Simulation summary

Compound  Symmetry  Method  Result  experiment
LuGaF6  R-3  r2SCAN meta-GGA  theoretical minimum direct energy gap 6.79 eV  -
Bi₂O₂Se  I4/mmm, no. 139  HSE06 hybrid DFT  theoretical minimum direct energy gap 2.19 eV; theoretical density 9.55 g/cm3; decomposition energy (negative if stable) -29 meV/atom  -
LiCaP  P4/nmm  HSE06 hybrid DFT  theoretical minimum direct energy gap 1.85 eV  -
LuRbF₄  Cmcm, no. 63  r2SCAN meta-GGA  theoretical minimum direct energy gap 6.18 eV  -
Pb₃Te₂Se  P-3m1, no. 164  HSE06 hybrid DFT  theoretical minimum direct energy gap 1.01 eV  -
MgAgAs-type PtTiGe  -  r2SCAN meta-GGA  theoretical minimum direct energy gap 1.98 eV  -
Zn2AlSbN4  Pc  HSE06 hybrid DFT  theoretical minimum direct energy gap 2.59 eV  -
kesterite ZnCu₂GeS₄  -  HSE06 hybrid DFT  theoretical minimum direct energy gap 1.91 eV  band gap 2.25 eV (single crystal, spectroscopic ellipsometry at room temperature)
Th(CN2)2  I4/mmm  HSE06 hybrid DFT  theoretical minimum direct energy gap 3.75 eV  -
In₂Se₃  P-3m1, no. 164  HSE06+D3  theoretical minimum direct energy gap 1.17 eV; theoretical density 6.28 g/cm3; decomposition energy (negative if stable) 9 meV/atom  In2Se3 (P63/mmc): density 5.67 g/cm³; In2Se3 (phase not stated): smallest direct gap 1.42 eV (direct)
NbKO₂  P6₃/mmc, no. 194  HSE06 hybrid DFT  theoretical minimum direct energy gap 2.27 eV  -
TaSr₂O₃N  Immm, no. 71  HSE06 hybrid DFT  theoretical minimum direct energy gap 1.83 eV; theoretical Eg (with SOC) 1.81 eV; theoretical density 6.78 g/cm3; decomposition energy (negative if stable) 46 meV/atom  -